Calculated properties

At the GFN1-xTB (tight binding) level, W$_{3}$NbS$_{7}$Se (space group P3m1, trigonal) shows a density of states within about 0.4 eV of the Fermi level of 0.260 states/eV per atom.
According to GGA-PBE, Nb2W2S5Se3 (space group Pm) (remark: doubtful: it includes the strain energy of another functional's geometry) has a formation energy of -0.8 eV per atom.
According to r²SCAN, a substitutional nitrogen impurity at the carbon site (N$_\text{C}$) (5-fold site) in indium aluminum carbide InAl$_{3}$C$_{3}$ (space group P-6m2, hexagonal) (16.7% N substitution) has a density of states within about 0.4 eV of the Fermi level of 0.193 states/eV per atom.
According to GGA-PBEsol, L12 Zn$_{3}$Ti has a volume of 14 Å³ per atom. In the lab, it shows a volume of 15.20 Å³/atom (diffraction).
According to DFT-LDA, a substitutional carbon impurity at the boron site (C$_\text{B}$) (site 3 of 4) in tungsten molybdenum boride WMoB$_{4}$ (space group R3m, rhombohedral) (25% C substitution) has a lattice constant a of 2.848 Å, a lattice constant c of 22.59 Å, a mean distance from the doped site to its 3 nearest neighbours of 1.664 Å and a change in volume per atom of -1.161 %.
According to DFT-LDA, TiSSe (space group P3m1, trigonal) has a volume of 19 Å³ per atom.
At the GGA-PBE level, the tin germanide SnGe$_{3}$ (space group P-3m1, trigonal) shows a calculated gap between filled and empty levels of 0.000 eV.
According to GLLB-SC, a free-standing 2D crystal of W$_{2}$SSe$_{3}$ (space group C2/m, monoclinic) (2 layers thick) (remark: doubtful) has a hole mass (harmonic mean over directions) of 1.254 m_e.
At the GGA-PBEsol level, the (0 0 1) surface of TiO$_{2}$(B) (space group C2/m, monoclinic) (slab thickness = 12.7 Å) shows an electron affinity of 4.5 eV. When TiO2 (phase not stated) is measured, the electron affinity is 3.9 eV.
According to GGA-PBEsol, zincblende AlAs has a calculated widest gap near the Fermi level of 1.333 eV and a calculated gap between filled and empty levels of 1.333 eV. In the lab, it shows a band gap of 2.16 eV (approximate).
At the RPBE level, the (1 0 0) surface of yttrium iron nickel silicide YFeNiSi$_{2}$ (space group I-4m2, tetragonal) (slab thickness = 5.8 Å) (remark: doubtful: it includes the strain energy of another functional's geometry) shows a surface energy of 2.0 J/m².
According to revPBE+D3(BJ), the neutral tellurium vacancy (V$_\text{Te}$) in Cd$_{4}$Se$_{3}$Te (space group P3m1, trigonal) (simulation box of 32 atoms) has a calculated widest gap near the Fermi level of 0.773 eV and a calculated gap between filled and empty levels of 0.773 eV.
According to GGA-PBE, the (0 1 0) surface of intermetallic AgCuAl (space group Imm2, orthorhombic) (slab thickness = 7.9 Å) has a density of states within about 0.2 eV of the Fermi level of 0.301 states/eV per atom.
At the GGA-PBE level, intermetallic Na$_{2}$MgSn (space group P6$_{3}$/mmc, hexagonal) shows a volume of 28 Å³ per atom. Measurements on it find a volume of 27.85 Å³/atom (293 K, diffraction).
According to GGA-PBE, NbTa$_{2}$Hf$_{2}$CN$_{4}$ (space group Cm, monoclinic) has a volume of 11 Å³ per atom.
At the DFT-LDA level, the (0001) surface of ilmenite CdSnO3 (space group R-3) (4.9 Å film) shows an electron affinity of 4.4 eV.
At the PET-OMat-S (machine-learned potential) level, intermetallic CoPt$_{2}$Ni (space group Pmmm, orthorhombic) shows a volume of 13 Å³ per atom.
At the LAK level, the (1 0 0) surface of iron boride FeB$_{2}$ (space group Pnma, orthorhombic) (slab thickness = 11.9 Å) shows a calculated band gap of 0.0 eV.
According to SevenNet-0 (machine-learned potential), the (1 1 0) surface of Pd (space group Fm-3m, cubic) (slab thickness = 5.5 Å) has a surface energy of 1.5 J/m². Experimentally, Pd (fcc, Fm-3m) has a mean surface energy of 2.1 J/m².
At the GGA-PBEsol level, the (0 0 1) surface of TiGeSi (space group C2/c, monoclinic) (slab thickness = 6.5 Å) shows a surface energy of 1.9 J/m².
At the DFT-LDA level, the (100) surface of orthorhombic TiNiSi (space group Pnma) (9.2 Å film) shows a work function of 4.7 eV.
According to r2SCAN+SOC, a slab cut parallel to the (110) plane of gallium phosphide GaP (~10 Å thick) has an ionization potential of 5.6 eV.
According to r²SCAN, a substitutional aluminum impurity at the zinc site (Al$_\text{Zn}$) in magnesium zinc oxide Mg$_{5}$Zn$_{2}$O$_{7}$ (space group C2/m, monoclinic) (sublattice concentration 1/6) has a substitution energy of -0.7 eV.
According to HSE03, HfSiO$_{4}$ (space group F-43m, cubic) has a calculated widest gap near the Fermi level of 6.068 eV and a calculated gap between filled and empty levels of 6.068 eV. Experiment gives HfSiO4 (amorphous) a band gap of 6.0 eV.
According to GGA-PBEsol, PtIrGeSi (space group Pmn2$_{1}$, orthorhombic) has a volume of 15 Å³ per atom.
At the r2SCAN+D3(BJ) level, Cu substituting for Au in purple plague (AuAl2) (space group Fm-3m) (1 in 16) (remark: doubtful) shows a density of states within about 0.4 eV of the Fermi level of 0.319 states/eV per atom.
According to GGA-PBEsol, the (1 0 0) surface of Al$_{2}$Ga$_{3}$AsSb$_{4}$ (space group Imm2, orthorhombic) (slab thickness = 4.3 Å) has an ionization potential of 4.9 eV.
According to PBEsol+D3(BJ), a neutral Sb interstitial in Ga2AlAs2Sb (space group P3m1) (24-atom cell, from the pure elements) (remark: doubtful: it includes the strain energy of another functional's geometry) has a formation energy of 2.3 eV.
According to LAK, a substitutional cadmium impurity at the zinc site (Cd$_\text{Zn}$) in MoSi2-type ZnTi$_{2}$ (space group I4/mmm, tetragonal) (sublattice concentration 1/9) (remark: doubtful: it includes the strain energy of another functional's geometry) has a substitution energy of 0.9 eV.
At the GGA-PBEsol level, the (1 0 0) surface of strontium scandium silicide SrScSi$_{4}$ (space group I-4m2, tetragonal) (slab thickness = 8.4 Å) shows a calculated band gap of 0.0 eV.
According to GGA-PBE, a substitutional iodine impurity at the tellurium site (I$_\text{Te}$) in SnPbSeTe (space group R3m, rhombohedral) (sublattice concentration 1/7) (remark: doubtful: it includes the strain energy of another functional's geometry) has a substitution energy of -0.6 eV.
At the rSCAN level, the zirconium tin selenide ZrSnSe$_{4}$ (space group Imma, orthorhombic) shows a density of states within about 0.4 eV of the Fermi level of 0.190 states/eV per atom.